{"formula": "monoclinic HfGeSi2O8", "sg": "Pm", "xc": "DFT (PBEsol)", "avg. NN distance at the Hf site (6 neighbors) [angstrom]": 2.034}
{"formula": "Sb4Bi3Br3", "sg": "C2/m", "case": "at 1 GPa", "xc": "r2SCAN meta-GGA", "remark": "doubtful", "DOS within ~0.2 eV of EF [states/eV per atom]": 0.414}
{"formula": "chalcopyrite AgInSe2", "sg": "I-42d", "case": "+2% biaxial strain in the (001) plane", "xc": "DFT (PBEsol)", "unit-cell edge length a [angstrom]": 6.183, "c lattice constant [angstrom]": 11.52, "mass density [g/cm³]": 5.741, "mean distance to the closest neighbouring atom [angstrom]": 2.616, "smallest first-neighbour distance of silver [angstrom]": 2.621, "distance from silver to the furthest atom in its first coordination sphere [angstrom]": 2.621, "observed": "unstrained AgInSe2 (chalcopyrite, I-42d): a = 6.1, c = 11.7 Å (x-ray diffraction), density = 5.81 g/cm³ (X-ray)"}
{"formula": "trigonal RuZr3Ni2Si3 (ruthenium zirconium nickel silicide)", "sg": "P3m1", "xc": "SevenNet-0 (machine-learned potential)", "volume [Å^3/atom]": 17.4}
{"formula": "MgZnSSe", "sg": "P3m1", "xc": "HSE06 hybrid DFT", "calculated Eg (direct) [eV]": 2.676}
{"formula": "CdZn4Te5", "sg": "I-4m2", "case": "+1.5% biaxial strain in the (001) plane, other dimensions held", "xc": "DFT (PBE)", "mean distance to the closest neighbouring atom [angstrom]": 2.727, "smallest first-neighbour distance of tellurium [angstrom]": 2.709, "distance from tellurium to the furthest atom in its first coordination sphere [angstrom]": 2.862}
{"formula": "trigonal WReS3Se", "sg": "P3m1", "xc": "optB88-vdW", "formation enthalpy [eV atom⁻¹]": -0.67}
{"formula": "trigonal YInAlN3 (yttrium indium aluminum nitride)", "sg": "P-3m1", "case": "P-3m1 order with 33% unlike pairs", "xc": "r2SCAN meta-GGA", "volume [Å^3/atom]": 11.8}
{"formula": "trigonal MgSnN2 (magnesium tin nitride)", "sg": "P3m1", "xc": "PET-OMat-S+D3(BJ) (machine-learned potential)", "C44 [GPa]": 49.96}
{"formula": "tetragonal intermetallic AgNi3Al4", "sg": "P4/mmm", "xc": "rVV10", "formation enthalpy [eV atom⁻¹]": -0.50}
{"formula": "rhombohedral HfTa3O8 (hafnium tantalum oxide)", "sg": "R-3", "case": "at 1.5 GPa", "xc": "DFT (PBEsol)", "relative change in volume ΔV/V0 [%]": -0.550}
{"formula": "tetragonal Ba2ZrTiO6 (barium zirconium titanium oxide)", "sg": "P4mm", "case": "started as Cm", "xc": "DFT (PBEsol)", "E − E(P4mm) [meV/atom]": 0.00}
{"formula": "ordered W0.5Mo0.5Se2", "case": "2D sheet", "xc": "DFT (PBEsol)", "conduction band minimum below the vacuum level [eV]": 3.79}
{"formula": "Si4CGe3", "sg": "Amm2", "case": "-0.8% uniaxial strain along [010]", "xc": "PET-OMat-S (machine-learned potential)", "volume [Å^3/atom]": 18.5}
{"formula": "tetragonal Hf2ZrNbO8 (hafnium zirconium niobium oxide)", "sg": "P-4m2", "case": "-0.75% uniaxial strain along [110]", "xc": "MACE-MPA-0 (machine-learned potential)", "ΔE vs. the undeformed cell [meV/atom]": 0.851, "σ (uniaxial, tension positive) [GPa]": -3.212}
{"formula": "Ca2TiZrO6", "sg": "P4/mmm", "xc": "r2SCAN meta-GGA", "unit-cell edge length a [angstrom]": 5.625, "c lattice constant [angstrom]": 4.014, "mass density [g/cm³]": 4.121, "mean distance to the closest neighbouring atom [angstrom]": 2.127}